Computed values

Formula & Symmetry & Theory & Atomic volume [Å³/atom] & experiment \\
\hline
NiSi$_{2}$O$_{5}$ & P2/c, monoclinic & r2SCAN+U & 11.8 & - \\
copper metasilicate & Amm2, orthorhombic & r2SCAN+U+rVV10 & 12.7 & CuSiO3 (R-3): volume 15.50 Å³/atom (diffraction) \\
NbSbSe$_{4}$ & P-1, triclinic & r2SCAN+rVV10 & 25.7 & - \\
Ca$_{3}$O$_{2}$ & P2$_{1}$/m, monoclinic & r2SCAN meta-GGA & 19.0 & - \\
KBi$_2$ScTiOs$_2$O$_{12}$ & R3, #146 & HSE06 hybrid DFT & 13.0 & - \\
Zn$_{2}$OCN$_{2}$ & P3m1, trigonal & r2SCAN+rVV10 & 11.8 & - \\
LiHg2GaS4 & I-4 & r2SCAN+rVV10 & 22.3 & - \\
VO & C2/m & r2SCAN meta-GGA & 10.2 & VO (Fm-3m): volume 8.74 Å³/atom (diffraction) \\
MoNaKO$_{4}$ & P3m1, trigonal & HSE06 hybrid DFT & 16.9 & - \\
Be$_{2}$Co$_{3}$V & Cmcm, orthorhombic & r2SCAN meta-GGA & 9.6 & - \\
SnGeO & C2/m & r2SCAN+rVV10 & 18.9 & - \\
chromium diboride & Cmmm, orthorhombic & r2SCAN meta-GGA & 7.8 & CrB2 (P6/mmm): volume 7.82 Å³/atom (diffraction) \\
stannous oxide & P2$_{1}$/c, monoclinic & r2SCAN+U+rVV10 & 19.1 & SnO (P4/nmm): volume 18.13 Å³/atom (296 K, diffraction) \\
carbon disulphide & P4$_{2}$/nmc, tetragonal & vdW-DF-cx & 15.0 & - \\
BiNi$_{2}$Fe & Pmma, orthorhombic & r2SCAN+rVV10 & 16.8 & - \\
RhPtZn2 & P4/mmm & r2SCAN meta-GGA & 13.7 & - \\
CrNb$_{3}$Sb$_{8}$ & Pm, monoclinic & r2SCAN meta-GGA & 22.8 & - \\
CuCo$_{2}$Y & R-3m, rhombohedral & DFT (PBEsol) & 14.2 & - \\
MnZrF8 & C2 & r2SCAN+U & 13.2 & - \\
Hf$_{5}$B$_{2}$ & C2/m, monoclinic & r2SCAN meta-GGA & 16.9 & - \\
NiCoSnS4 & P4/nmm & r2SCAN+rVV10 & 19.2 & - \\
Fe$_{3}$O$_{4}$F & Cmcm, orthorhombic & r2SCAN meta-GGA & 11.8 & - \\
Sn$_{2}$La$_{2}$Te & I4/mmm, tetragonal & r2SCAN meta-GGA & 31.8 & - \\
FeSbAs & Pmn2$_{1}$, orthorhombic & r2SCAN meta-GGA & 18.4 & - \\